DFT results

compound, space group, case, functional, remark, result, experimental value
SnGeSi2O8, P2/m, -, DFT (PBE), -, volume per atom 9.5 Å^3/atom, -
MoW2Se6, -, sheet, DFT (PBEsol), -, lowest optical phonon frequency at Γ (imaginary shown as negative) 104.5 cm⁻¹, -
Ga5AlP6, Cm, +1.5% biaxial strain in the (001) plane, HSE06@PBE, -, computed band gap Eg 2.00 eV, -
ZrTi2Zn2Sn2, Fmmm, -, DFT (LDA), -, ΔEf -0.36 eV atom⁻¹, -
rock salt magnesium selenide, Fm-3m, -, DFT (PBEsol), -, me* 0.28 m_0, -
Sn4CGe3, Amm2, -, DFT (PBEsol), -, ΔEf 0.37 eV atom⁻¹, -
PtAs2, C2/c, -, PET-OMat-S (machine-learned potential), -, ΔEf -0.31 eV atom⁻¹, "PtAs2 (Pa-3): formation enthalpy -176 kJ/mol, or -0.607 eV per atom (give or take 0.051, at 298 K, from decomposition pressures by torsion effusion)"
GeSb2S4, I-4m2, -, BLYP, doubtful: it includes the strain energy of another functional's geometry, ΔEf -0.03 eV atom⁻¹, -